- Ca3Ni2Sn4 (010) (C2/m), film thickness 4.6 Å: MACE-MPA-0 (machine-learned potential) surface energy 0.70 J/m2
- Hf5MnFe4 (P4/mmm): TM (remark: doubtful) spin polarisation near the Fermi level -35.50 %, largest spin moment on one atom 0.414 μB
- LiCaAs, (001) slab, approximately 8 Å thick, with Sr on the outermost Ca sites: PBEsol+D3 ionization energy 2.16 eV
- CaCu2Al (10-10) (P6_3/mmc), film thickness 10.9 Å: LDA work function 3.08 eV
- Ti2PSe2 (R-3m), sheet, 1 layer: r²SCAN+rVV10 (remark: doubtful: it includes the strain energy of another functional's geometry) energy of formation -1.25 eV/atom
- ordered Cd0.5Hg0.5Te (001) (Pnma), film thickness 6.0 Å: GGA-PBEsol calculated band gap 0.52 eV
- zinc indium selenide (P3m1): PET-OMat-S+D3(BJ) (machine-learned potential) (remark: without LO-TO splitting) top optical phonon 234 cm-1
- MgZn5S5Se (R3m), neutral Zn on the Se site, periodic cell with 48 atoms: SCAN+rVV10 calculated widest gap near the Fermi level 1.662 eV, calculated gap between filled and empty levels 0.191 eV
- ordered In0.75Ga0.25As0.25Sb0.75 (11-20) (R3m), film thickness 8.9 Å: HSE (remark: doubtful: it includes the strain energy of another functional's geometry) surface energy 0.42 J/m2
- Na2IrO4 (C2/m), (001) surface, 15.7 Å film: vdW-DF-cx work function 4.15 eV
- rhombohedral lanthanum aluminate (R-3c), Lu replacing La, 1 in every 8 substituted: HSE calculated widest gap near the Fermi level 5.758 eV, calculated gap between filled and empty levels 5.758 eV; vs observed: undoped LaAlO3 (R-3c): band gap 5.6 eV (single crystal, optical measurement)
- Th2Pd2In (P4/mbm): HSE12 density of states within about 0.4 eV of the Fermi level 0.526 states/eV per atom
- Pb3Sn2S2Se3 (R3m), Te replacing S (next to 6 Pb), 1 in every 8 substituted: GGA-PBEsol substitution energy 0.64 eV
- AlB2-type ScZn2 (11-20), film thickness 4.3 Å: r²SCAN mean distance to the nearest neighbour 2.656 Å, distance between the film's outermost nuclei 2.351 Å, shortest distance between two atoms 2.575 Å
- LaFI2, Ba replacing La in a sheet, 1 in every 9 substituted: GGA-PBEsol work function 6.47 eV
- W5Ag3 (100) (Immm), film thickness 6.7 Å: HSE (remark: doubtful: the cells may differ in a second way, such as a distortion that only some of them made, so their differences needn't come from the stated change) density of states within about 0.2 eV of the Fermi level 0.477 states/eV per atom